{"formula": "monoclinic Pb5Se3Te2", "sg": "C2/m", "case": "P = 1.5 GPa", "xc": "mTASK", "calculated VBM–CBM gap [eV]": 1.43}
{"formula": "UFe2Si2", "sg": "I4/mmm", "case": "+2.25% biaxial strain in the (001) plane", "xc": "DFT-r2SCAN", "remark": "doubtful", "calculated VBM–CBM gap [eV]": 0.00, "experiment": "unstrained UFe2Si2 (ThCr2Si2 type, I4/mmm): band gap 0 eV (a metal, no gap)"}
{"formula": "tetragonal Pd3Al", "sg": "I4/mmm", "xc": "DFT-HSE06", "calculated VBM–CBM gap [eV]": 0.00}
{"formula": "Sc3IrZn2", "sg": "I4/mmm", "case": "I4/mmm order with 67% unlike pairs", "xc": "DFT-r2SCAN", "calculated VBM–CBM gap [eV]": 0.00}
{"formula": "chalcopyrite CuAlS2", "case": "+1% biaxial strain parallel to (001)", "xc": "DFT-HSE06", "calculated VBM–CBM gap [eV]": 3.16, "experiment": "CuAlS2 (I-42d): band gap 3.55 eV (as the free exciton's energy, at 10 or 77 K, by photoluminescence, on a single crystal)"}
{"formula": "monoclinic Li2YScTe4", "sg": "P2/m", "xc": "DFT-HSE06", "calculated VBM–CBM gap [eV]": 1.27}
{"formula": "YTaN2O", "sg": "Fmmm", "xc": "DFT-PBEsol", "calculated VBM–CBM gap [eV]": 0.82, "experiment": "YTaN2O (alloy, Pnma): band gap 2.1 eV (diffuse reflectance)"}
{"formula": "hexagonal WC", "xc": "DFT-HSE06", "calculated VBM–CBM gap [eV]": 0.00, "experiment": "band gap 0 eV (a metal, no gap)"}
{"formula": "Sr2MgH6", "sg": "P-3m1", "case": "+2% uniaxial strain along [11-20]", "xc": "DFT-HSE06", "calculated VBM–CBM gap [eV]": 3.60}
{"formula": "monoclinic In3AsS3", "sg": "Cm", "case": "-2.25% biaxial strain parallel to (010)", "xc": "MGGAC", "calculated VBM–CBM gap [eV]": 1.45}
{"formula": "tetragonal Ta4FeP", "sg": "P4/mcc", "case": "-1.2% biaxial strain parallel to (001)", "xc": "SOGGA", "calculated VBM–CBM gap [eV]": 0.00}
{"formula": "Cu2Sb-type MnAlGe", "sg": "P4/nmm", "case": "-1% uniaxial strain along [100]", "xc": "DFT-HSE06", "calculated VBM–CBM gap [eV]": 0.00, "experiment": "unstrained MnAlGe (P4/nmm): band gap 0 eV (metallic, no gap)"}
{"formula": "rhombohedral Ge2STe", "sg": "R3m", "case": "ε_biax = +1.5% in the (0001) plane, all other strains zero", "xc": "DFT-PBEsol", "calculated VBM–CBM gap [eV]": 0.37}
{"formula": "AgGaS2", "sg": "R-3m", "case": "+0.75% shear strain between [11-20] and [1-100]", "xc": "r2SCAN+rVV10", "calculated VBM–CBM gap [eV]": 1.13, "experiment": "unstrained AgGaS2 (chalcopyrite, I-42d): band gap 2.64 eV"}
{"formula": "CoNi5", "sg": "C2/m", "xc": "MS2", "calculated VBM–CBM gap [eV]": 0.00}
{"formula": "cubic CdSe2", "sg": "Fm-3m", "xc": "HSEsol", "calculated VBM–CBM gap [eV]": 0.00}
{"formula": "hexagonal Ni2Si", "xc": "DFT-PBEsol", "calculated VBM–CBM gap [eV]": 0.00, "experiment": "Ni2Si (Pnma): band gap 0 eV (metallic, no gap)"}
{"formula": "triclinic CH2P4", "sg": "P1", "xc": "GAM", "calculated VBM–CBM gap [eV]": 1.78}
{"formula": "monoclinic Hf2IrPdSi2", "sg": "P21/m", "xc": "DFT-r2SCAN", "calculated VBM–CBM gap [eV]": 0.00}
{"formula": "rhombohedral MgNiSn2O6", "sg": "R3", "case": "spin-polarized, FM", "xc": "DFT (LDA)", "calculated VBM–CBM gap [eV]": 0.87}
{"formula": "monoclinic Cu3Ag6In2", "sg": "C2/m", "case": "lattice fixed to that of Au3Ag6In2", "xc": "HSE12s+SOC", "calculated VBM–CBM gap [eV]": 0.00}
{"formula": "tetragonal TaCo4Ge5", "sg": "P4/mmm", "xc": "DFT-HSE06", "calculated VBM–CBM gap [eV]": 0.00}
{"formula": "tetragonal Ca2GaTaO6", "sg": "I4/m", "xc": "HSE06@PBE", "calculated VBM–CBM gap [eV]": 6.19}
{"formula": "tetragonal HfZrO4", "sg": "P-4m2", "case": "ε_biax = +2.4% in the (001) plane, all other strains zero", "xc": "GW (G₀W₀@PBE)", "calculated VBM–CBM gap [eV]": 5.41}